Q: What does HSE06 hybrid DFT give for TiSn<sub>3</sub>S<sub>6</sub>Se<sub>2</sub> (No. 166)?
A: The calculated direct band gap is 1.229 eV.

In the lab, MgZnO2 (alloy, P63mc) shows a band gap of 4.5 eV (film).
Q: What does revPBE0 give for MgZnO<sub>2</sub> (No. 65) ((001) biaxial strain, ε = +0.5%)?
A: The calculated direct band gap is 4.561 eV.

Q: What does B1WC give for CsLi5Bi2 (P3m1)?
A: The calculated direct band gap is 0.576 eV.

Task: estimate the HSE06 hybrid DFT result for Sr<sub>2</sub>Sc<sub>2</sub>O<sub>5</sub> (No. 12) (P = 10 GPa).
Answer: calculated direct band gap 5.065 eV

Q: What does rSCAN give for Al<sub>2</sub>BPAs<sub>2</sub> (No. 156) ((0001) biaxial strain, ε = -0.5%)?
A: The calculated direct band gap is 0.640 eV.

Task: estimate the HSE06 hybrid DFT result for Ba<sub>4</sub>MgSe<sub>5</sub> (No. 166).
Answer: calculated direct band gap 2.955 eV and orientationally averaged effective hole mass (harmonic average) 0.625 m_e

Task: estimate the HSE06 hybrid DFT result for palmierite-type Ba<sub>3</sub>Nb<sub>2</sub>O<sub>8</sub> (No. 166) ((10-10) biaxial strain, ε = -3%).
Answer: calculated direct band gap 6.311 eV

Task: estimate the HSE12s result for Cu<sub>2</sub>GaAlS<sub>4</sub> (No. 121).
Answer: calculated direct band gap 2.460 eV

Task: estimate the r2SCAN meta-GGA result for KNa<sub>2</sub>PO<sub>3</sub>S (No. 8) ((001) biaxial strain, ε = -1%).
Answer: calculated direct band gap 5.021 eV

Q: What does r2SCAN+D3(BJ) give for Ca<sub>3</sub>MgO<sub>4</sub> (No. 65) (+1.6% [001] uniaxial strain, lateral dimensions fixed)?
A: The calculated direct band gap is 4.534 eV.

In experiments on unstrained ScVO4 (I41/amd), the optical gap is 3.49 eV (77 K, lowest band of the luminescence excitation spectrum).
Task: estimate the HSE06 hybrid DFT result for ScVO<sub>4</sub> (No. 88) (same cell size and shape as LuVO<sub>4</sub>).
Answer: calculated direct band gap 4.085 eV

Q: What does r2SCAN+D3(BJ) give for Ti3SeS5 (R3) (on the lattice of Zr3SeS5)?
A: The calculated direct band gap is 0.447 eV.

Q: What does TPSSh give for In<sub>2</sub>GaAl<sub>2</sub>As<sub>5</sub> (No. 119)?
A: The calculated direct band gap is 1.231 eV.

Q: What does DD-r2SCANH give for tetragonal KNbO<sub>3</sub> (-1% [001] uniaxial strain)?
A: The calculated direct band gap is 4.387 eV.

Q: What does HSE06+D3 give for BiF<sub>3</sub> (No. 63)?
A: The calculated direct band gap is 6.400 eV.

Q: What does BEEF-vdW give for Au2CaSnS3Te (Cm)?
A: The calculated direct band gap is 0.897 eV.

Task: estimate the HSE06 hybrid DFT result for Ba<sub>2</sub>Bi<sub>2</sub>O<sub>2</sub>S<sub>3</sub> (No. 12) ((100) biaxial strain, ε = -0.75%).
Answer: calculated direct band gap 2.373 eV

Task: estimate the DFT (PBEsol) result for Cu<sub>2</sub>InAlS<sub>4</sub> (No. 121) (-1.5% [001] uniaxial strain).
Answer: calculated direct band gap 0.523 eV

Q: What does TPSS give for MgCdZnTe<sub>3</sub> (No. 160)?
A: The calculated direct band gap is 1.181 eV.

Q: What does DFT (PBEsol) give for ScLiSe<sub>2</sub> (No. 160)?
A: The calculated direct band gap is 1.767 eV.

Q: What does M11 give for Cs2PbZn2Se4 (C2/m) (on the lattice of Cs2PbZn2S4)?
A: The calculated direct band gap is 6.567 eV.

Task: estimate the HSE06 hybrid DFT result for InGa<sub>5</sub>B<sub>2</sub>P<sub>8</sub> (No. 160) (same cell size and shape as InGa<sub>5</sub>B<sub>2</sub>As<sub>8</sub>).
Answer: calculated direct band gap 0.692 eV

Q: What does r2SCAN+rVV10 give for Hf<sub>3</sub>Zr<sub>2</sub>S<sub>6</sub>Se<sub>4</sub> (No. 156) (P = 1 GPa)?
A: The calculated direct band gap is 0.998 eV.

Q: What does HSE12 give for β-BaHfP<sub>2</sub>O<sub>8</sub>?
A: The calculated direct band gap is 6.975 eV.

In the lab, unstrained NaSbSe2 (Fm-3m) shows a band gap of 1.3 eV (298 K, approximate).
Q: What does HSE06 hybrid DFT give for NaSbSe<sub>2</sub> (No. 166) ((11-20) biaxial strain, ε = +1.5%)?
A: The calculated direct band gap is 1.487 eV, the strain energy is 2.807 meV/atom and the mean in-plane stress σ<sub>∥</sub> (positive = tensile) is 1.133 GPa.

Q: What does r2SCANh give for CdHg<sub>3</sub>TeSe<sub>3</sub> (No. 8)?
A: The calculated direct band gap is 0.204 eV.

Q: What does DFT (PBEsol) give for CsCdTlCl<sub>6</sub> (No. 149) ((0001) biaxial strain, ε = -0.75%)?
A: The calculated direct band gap is 2.494 eV.

Task: estimate the DD-r2SCANH+SOC result for InGa<sub>3</sub>Te<sub>2</sub>Se<sub>2</sub> (No. 160) ((0001) biaxial strain, ε = -1%).
Answer: calculated direct band gap 0.917 eV

Q: What does GW (G₀W₀@r2SCAN) give for Cd<sub>4</sub>Zn<sub>2</sub>Se<sub>5</sub>Te (No. 156) (P = 0.5 GPa)?
A: The calculated direct band gap is 0.924 eV.

Task: estimate the SOGGA11 result for CaMgPH (R-3m).
Answer: calculated direct band gap 2.297 eV

Task: estimate the GW (G₀W₀@PBE) result for Pb4CdS5 (R-3m) (on the lattice of Pb4CdSe5).
Answer: calculated direct band gap 0.986 eV

Task: estimate the HSE06 hybrid DFT result for CsPbCl3 (I4/mcm) (on the lattice of CsPbBr3).
Answer: calculated direct band gap 3.309 eV